Experimentally, Ga0.25Al0.75N (alloy, wurtzite, P63mc) has a band gap of 5.25 eV (film, 300 K, deep-UV photoluminescence).
Q: What does HSE06@PBE give for ordered Ga$_{0.25}$Al$_{0.75}$N (I$\bar{4}$2m, no. 121)?
A: The calculated smallest direct gap is 4.671 eV.

As measured, NaBr (Fm-3m) has a band gap of 7.1 eV.
Q: What does LDA give for B1 sodium bromide?
A: The calculated smallest direct gap is 4.064 eV.

As measured, unstrained ZnO (P63mc) has a band gap of 3.2 eV (300 K).
Q: What does HSE06 give for zincite (zinc monoxide) (+2% biaxial strain in the (0001) plane, other dimensions held)?
A: The calculated smallest direct gap is 2.449 eV.

Measurements on TlCl (Pm-3m) find a smallest direct gap of 3.42 eV.
Task: estimate the GW (G0W0 from PBE) result for rock-salt thallous chloride.
Answer: calculated smallest direct gap 3.457 eV

Task: estimate the HSE06 result for antifluorite Rb2Se (Fm-3m) (at 0.5 GPa).
Answer: calculated smallest direct gap 3.234 eV

Experiment gives BN (hexagonal (h-BN), P63/mmc) a smallest direct gap of 6.4 eV (film, 300 K, photocurrent spectroscopy).
Q: What does GW (G0W0 from PBE) give for boron nitride (P$\bar{6}$m2, no. 187)?
A: The calculated smallest direct gap is 6.108 eV.

Task: estimate the B3LYP result for wurtzite germanium carbide.
Answer: calculated smallest direct gap 4.737 eV

As measured, unstrained ZnTe (F-43m) has a band gap of 2.39 eV (2 K).
Q: What does r2SCAN give for ZnTe (F-43m) (+1.5% biaxial strain in the (001) plane)?
A: The calculated smallest direct gap is 1.697 eV.

Q: What does HSE06@PBE give for ordered Mg$_{0.5}$Cd$_{0.5}$S (P$\bar{4}$m2, no. 115) (+3% biaxial strain in the (001) plane, other dimensions held)?
A: The calculated smallest direct gap is 2.914 eV.

In experiments on unstrained SiC (3C, F-43m), the smallest direct gap is 6.0 eV (298 K).
Task: estimate the rSCAN result for 3C-carborundum (+1% uniaxial strain along [110]).
Answer: calculated smallest direct gap 4.987 eV

Measurements on InP (F-43m) find a band gap of 1.35 eV (sphalerite, at Γ).
Task: estimate the PBEsol+D3(BJ) result for zinc-blende indium monophosphide.
Answer: calculated smallest direct gap 0.729 eV

Q: What does r2SCAN give for RbO$_{3}$Br (R3m, no. 160)?
A: The calculated smallest direct gap is 4.267 eV.

Q: What does HSE06@PBE give for beta-sodium azide (+1.6% biaxial strain in the (0001) plane, other dimensions held)?
A: The calculated smallest direct gap is 5.791 eV.

Q: What does GW (G0W0 from PBE) give for VTl$_{3}$Se$_{4}$ (I$\bar{4}$3m, no. 217)?
A: The calculated smallest direct gap is 2.732 eV.

Task: estimate the B3LYP result for ordered Sc$_{0.5}$Al$_{0.5}$N (P4/mmm, no. 123) (+2.4% uniaxial strain along [110]).
Answer: calculated smallest direct gap 2.300 eV

Task: estimate the HSE06@PBE result for ordered ZnS$_{0.5}$Te$_{0.5}$ (R3m, no. 160) (+2.25% biaxial strain in the (0001) plane, other dimensions held).
Answer: calculated smallest direct gap 1.103 eV

Experimentally, unstrained AlP (F-43m) has a smallest direct gap of 3.62 eV.
Task: estimate the HSE06 result for zinc-blende aluminum monophosphide (-3% biaxial strain in the (001) plane).
Answer: calculated smallest direct gap 4.233 eV

Q: What does optB88-vdW give for calcium dicarbide (I4/mmm, no. 139) (+1.6% biaxial strain in the (100) plane)?
A: The calculated smallest direct gap is 2.413 eV.

As measured, BP (F-43m) has a smallest direct gap of 4.25 eV (film, photo- and electroreflectance).
Q: What does GW (G0W0 from PBEsol) give for zinc-blende boron monophosphide (+1.2% uniaxial strain along [111])?
A: The calculated smallest direct gap is 4.104 eV.

Q: What does HSE06@PBE give for ordered Ge$_{0.5}$Si$_{0.5}$C (P$\bar{6}$m2, no. 187) (+2.25% shear strain between [11-20] and [0001])?
A: The calculated smallest direct gap is 2.313 eV.

Q: What does WC give for ordered Ge$_{0.25}$Si$_{0.75}$ (P3m1, no. 156) (+1.6% biaxial strain in the (0001) plane, other dimensions held)?
A: The calculated smallest direct gap is 0.402 eV.

In the lab, MgZnO2 (alloy, P63mc) shows a band gap of 4.5 eV (film).
Task: estimate the HSE06@PBE result for MgZnO2 (P3m1) (+4.5% uniaxial strain along [0001], other dimensions held).
Answer: calculated smallest direct gap 3.369 eV

Task: estimate the PBEsol result for Ge$_{5}$Si (I$\bar{4}$m2, no. 119).
Answer: calculated smallest direct gap 0.443 eV

Experiment gives C (diamond, Fd-3m) at ambient pressure a smallest direct gap of 7.5 eV (approximate).
Q: What does PBE give for C (Fd-3m) (at 4 GPa)?
A: The calculated smallest direct gap is 5.609 eV.